{"compound": "HfTaC2", "space_group": "P4/mmm, #123", "method": "MACE-MPA-0 (machine-learned potential)", "remark": "without LO-TO splitting", "top zone-centre optical mode [1/cm]": 638}
{"compound": "Fe2Co3", "space_group": "I4/mmm", "system": "(001) surface, 21.2 Å film", "method": "DFT-PBE", "magnetic moment [Bohr magnetons per atom]": 2.12}
{"compound": "D019 MgCd3", "space_group": "P63/mmc", "system": "(0001) surface, 10.0 Å film", "method": "DFT-PBEsol", "vacuum work function [eV]": 4.07}
{"compound": "ordered ZnSe0.5Te0.5", "space_group": "P-4m2, #115", "method": "HSE06@PBE", "calculated max. energy gap near E_F [eV]": 1.869, "calculated energy of the lowest unoccupied state relative to the highest occupied state [eV]": 1.869, "observed": "ZnSe0.5Te0.5 (alloy, F-43m): band gap 2.3 eV"}
{"compound": "(11-20)-oriented ordered ZnSe0.5S0.5 surface", "space_group": "P3m1, #156", "system": "9.7 Å thick", "method": "DFT-PBEsol", "E_surf [J/m^2]": 0.39}
{"compound": "2H-WSSe", "system": "two-dimensional crystal, 2-layer slab", "method": "MS2", "calculated bandgap [eV]": 1.10, "observed": "WSSe (P3m1): optical gap 1.84 eV (film, 1 layer, photoluminescence band centre)"}
{"compound": "InGaSSe", "space_group": "P6_3mc, #186", "system": "two-dimensional crystal, layer number N = 1", "method": "DFT-r2SCAN", "remark": "doubtful", "E_vac − E_CBM [eV]": 3.77}
{"compound": "(11-20)-oriented calcium cyanamide surface", "space_group": "R-3m, #166", "system": "5.6 Å thick", "method": "DFT-PBE", "E_surf [J/m^2]": 0.66}
{"compound": "ordered Ge0.5Si0.5O2", "space_group": "C222_1, #20", "system": "neutral vacancy on the O sublattice (site 2 of 2), vs. pure elements, 24 atoms/cell", "method": "DFT-PBEsol", "formation energy E_f [eV]": 4.03}
{"compound": "Na4Au2SbAs", "space_group": "Amm2, #38", "method": "DFT-PBE", "mean atomic volume [Å^3/atom]": 24.9}
{"compound": "HfTiO4", "space_group": "P21/m", "method": "DFT-PBEsol", "lattice constant a [angstrom]": 6.190, "b [angstrom]": 3.858, "lattice constant c [angstrom]": 9.281, "mass per unit volume [g cm⁻³]": 4.353, "average distance from each atom to its closest neighbor [angstrom]": 1.882, "lattice angle β of the conventional cell [degrees]": 91.42, "observed": "HfTiO4 (Pbcn): density 7.21 g/cm³"}
{"compound": "Co3Pt5GeSi7", "space_group": "Pm, #6", "method": "DFT-PBEsol", "ΔE_f [eV per atom]": -0.68}
{"compound": "MgZnO2", "space_group": "R-3m", "system": "(10-10) surface, 5.2 Å film", "method": "DFT-PBE", "E_vac − E_CBM [eV]": 3.48}
{"compound": "Si4Ge3C", "space_group": "P-43m, #215", "method": "GFN1-xTB (tight binding)", "N(E) within ~0.4 eV of E_F [states/eV per atom]": 0.173}
{"compound": "NaTlIn2C2", "space_group": "P-6m2", "system": "Pb substituting for Tl, 1 in 4", "method": "DFT-r2SCAN", "ΔE_sub [eV]": 0.36}
{"compound": "CdI2-type hafnium disulfide", "system": "two-dimensional crystal, 2-layer slab", "method": "HSE06@PBE", "calculated minimum direct energy gap [eV]": 3.058}
{"compound": "TiNbAl6", "space_group": "C2/m, #12", "system": "neutral Ti antisite on the Al site (next to 8 Al, 3 Nb and 1 Ti), vs. pure elements, 24 atoms/cell", "method": "PET-MAD-S 1.6 (machine-learned potential)", "formation energy E_f [eV]": 0.92}
{"compound": "rhombohedral antimony telluride", "space_group": "R-3m, #166", "system": "two-dimensional crystal, 2-layer slab", "method": "DFT (LDA)", "cleavage energy [J/m^2]": 0.35}
{"compound": "(010)-oriented GeSi2N4 surface", "space_group": "P2_1/m, #11", "system": "6.0 Å thick", "method": "DFT (LDA)", "E_vac − E_CBM [eV]": 4.83}
{"compound": "CuBiOTe", "space_group": "P4/nmm", "system": "(100) surface, 6.0 Å film", "method": "DFT-PBEsol", "remark": "doubtful", "N(E) within ~0.2 eV of E_F [states/eV per atom]": 0.146}
{"compound": "(11-20)-oriented GaAlO3 surface", "space_group": "R3c, #161", "system": "7.3 Å thick", "method": "PET-OMat-S (machine-learned potential)", "E_surf [J/m^2]": 1.52}
{"compound": "(110)-oriented CsCl-type ruthenium aluminide surface", "system": "8.4 Å thick", "method": "DFT-r2SCAN", "N(E) within ~0.2 eV of E_F [states/eV per atom]": 0.783}
{"compound": "Cd3S2Te", "space_group": "I-4m2", "method": "MACE-MPA-0 (machine-learned potential)", "mean atomic volume [Å^3/atom]": 29.4}
{"compound": "cadmium chloride", "space_group": "P-4m2, #115", "system": "two-dimensional crystal, layer number N = 1", "method": "HSE06@PBE", "calculated bandgap [eV]": 5.01, "observed": "bulk CdCl2 (R-3m): band gap 6.4 eV (single crystal, near-normal-incidence reflectance)"}